Simulation summary

We ran r2SCAN on magnesium on the silver site in AuAg<sub>2</sub>In (I4/mmm) (substituted fraction x = 1/18) (remark: doubtful) and found that its substitutional energy is -0.60 eV.

When a 2D form of plumbous oxide (P6<sub>3</sub>mc) (1-layer) is calculated with HSE06, the calculated min. direct gap is 3.409 eV and the harmonic average of the effective mass of holes over crystal directions is 1.479 m_e. In experiments on bulk PbO (P4/nmm), the smallest direct gap is 2.84 eV (300 K, optical absorption).

When aluminum on the cobalt site in Sc<sub>2</sub>CoGa (P4/mmm) (substituted fraction x = 1/8) is calculated with MACE-MPA-0 (machine-learned potential), the substitutional energy is -0.04 eV.

When CaNi<sub>2</sub>Ga<sub>2</sub> (P4/nmm) is calculated with PBEsol, the wavenumber of the lowest-lying optical phonon at the Brillouin zone centre (negative if imaginary) is 59.69 cm^-1.

We ran PBEsol on Sc<sub>3</sub>Ni<sub>3</sub>Li<sub>2</sub>ZnAl<sub>3</sub> (Imm2) and found that its DOS near E<sub>F</sub> (about ±0.4 eV) is 0.603 states/eV per atom, its Voigt–Reuss–Hill shear modulus is 54.50 GPa, its E<sub>VRH</sub> is 138.9 GPa, its highest Γ-point phonon frequency of the simulation cell is 444.3 cm^-1, its energy of mixing ΔE<sub>mix</sub> (reference states: ScNiZnAl and ScNiLiAl, both in space group F-43m) is -8.249 meV atom⁻¹ and its isotropic Poisson ratio (VRH) is 0.274.

We ran r2SCAN on neutral antisite tellurium on the cadmium sublattice (site 1 of 3) in Mg<sub>3</sub>Cd<sub>3</sub>S<sub>2</sub>Te<sub>4</sub> (P1) (relative to the pure elements, supercell of 36 atoms) and found that its formation energy E<sub>f</sub> is 2.62 eV.

When scandium on the titanium site in ordered Hf<sub>0.5</sub>Ti<sub>0.5</sub>Zn (P4/mmm) (substituted fraction x = 1/8) is calculated with HSE06 (remark: doubtful: it includes the strain energy of another functional's geometry), the substitutional energy is -0.16 eV.

When TiRhGe(10-10) (P6<sub>3</sub>/mmc) (11.2-Å-thick slab) is calculated with PBEsol, the DOS near E<sub>F</sub> (about ±0.2 eV) is 0.777 states/eV per atom.

We ran rev-vdW-DF2 on a 2D form of Bi<sub>5</sub>SbSe<sub>3</sub>Te<sub>6</sub> (Cm) (2-layer slab) (remark: doubtful) and found that its ionization potential (IP) is 5.47 eV.

We ran r2SCAN on Sr<sub>2</sub>AgAl(010) (P2<sub>1</sub>/m) (9.3-Å-thick slab) and found that its DOS near E<sub>F</sub> (about ±0.2 eV) is 0.741 states/eV per atom.

We ran PET-OMat-S (machine-learned potential) on ordered Sn<sub>0.25</sub>Ge<sub>0.75</sub>S<sub>0.5</sub>Te<sub>0.25</sub>Se<sub>0.25</sub> (Cm) and found that its bulk modulus K is 32 GPa.

When a neutral Ta vacancy (site 2 of 3) in Ta3Mo (I4/mmm) (32-atom cell) is calculated with r2SCAN, the average outward displacement of the defect's nearest neighbors is -0.056 Å and the maximum displacement of a host atom from its unrelaxed position is 0.148 Å.

When Co<sub>2</sub>ZnAl<sub>3</sub>(101) (P4/mmm) (10.9-Å-thick slab) is calculated with optB86b-vdW, the work function Φ is 4.32 eV.

We ran r2SCAN on a neutral Sr interstitial in Sr2YRh4Sb3 (P-4m2) (30-atom cell) and found that its maximum displacement of a host atom from its unrelaxed position is 1.061 Å.

We ran r2SCAN on dirhodium trioxide(II) and found that its calculated min. direct gap is 0.980 eV. When Rh2O3 (III, Pbca) is measured, the band gap is 1.2 eV.

We ran PBEsol on copper on the gold site (site 4 of 4) in Ca<sub>3</sub>Au<sub>8</sub>Si<sub>3</sub> (P-1) (substituted fraction x = 1/16) and found that its substitutional energy is 0.29 eV.

We ran PBEsol on Sr<sub>2</sub>Pt<sub>4</sub>Zn<sub>3</sub>Al (P-4m2) and found that its DOS near E<sub>F</sub> (about ±0.4 eV) is 0.347 states/eV per atom.

We ran SevenNet-l3i5 (machine-learned potential) on Nb<sub>2</sub>AlW<sub>12</sub> (I4/m) and found that its Debye characteristic temperature from elastic data is 286.1 K.

We ran PET-OMat-S (machine-learned potential) on antimony on the niobium site (site 3 of 3) in HfNb<sub>3</sub>CN<sub>2</sub> (C2) (substituted fraction x = 1/15) and found that its substitutional energy is 4.21 eV.

When Heusler Ni<sub>2</sub>CuSb(110) (4.2-Å-thick slab) is calculated with PBEsol+DMFT, the largest long-lived d-shell local moment in the paramagnetic state is 0.152 Bohr magnetons, the maximum instantaneous local moment of a d shell is 0.976 Bohr magnetons and the ratio of the quasiparticle effective mass to the band mass is 1.559.

We ran MS1 on a neutral vacancy on the tantalum sublattice in 6H-Ba<sub>3</sub>SrTa<sub>2</sub>O<sub>9</sub> (relative to the pure elements, supercell of 30 atoms) (remark: doubtful: it includes the strain energy of another functional's geometry) and found that its formation energy E<sub>f</sub> is 16.38 eV.

We ran r2SCAN on a neutral Br vacancy (site 3 of 3) in Cs5Nb2S4Br9 (Immm) (40-atom cell) and found that its cell spin magnetic moment is 1 Bohr magnetons and its maximum site-projected spin moment is 0.725 Bohr magnetons.

When Y<sub>6</sub>CoSb<sub>2</sub> (P-62m) is calculated with PET-OMat-S (machine-learned potential), the cell volume per atom is 26.8 Å^3/atom.

When Y<sub>2</sub>Ni<sub>3</sub>(110) (Cmce) (4.4-Å-thick slab) is calculated with LDA, the calculated band-gap energy is 0.00 eV.